PBE predicts that CdZn3O4 (Pm, no. 6) has a volume per atom of 13.5 Å³/atom.
AM05 predicts that 4H-silicon carbide (relaxed from P63mc polymorph 2) has a volume per atom of 10.4 Å³/atom. Experimentally, SiC (R3m) has a volume of 10.36 Å³/atom (diffraction).
r2SCAN gives rock-salt indium nitride a volume per atom of 12.6 Å³/atom. In the lab, InN (P63mc) shows a volume of 15.39 Å³/atom (diffraction).
PBE+D3(BJ) predicts that WMoSSe3 (P3m1, no. 156) ((0001) plane strained biaxially by -1%) has a volume per atom of 18.8 Å³/atom.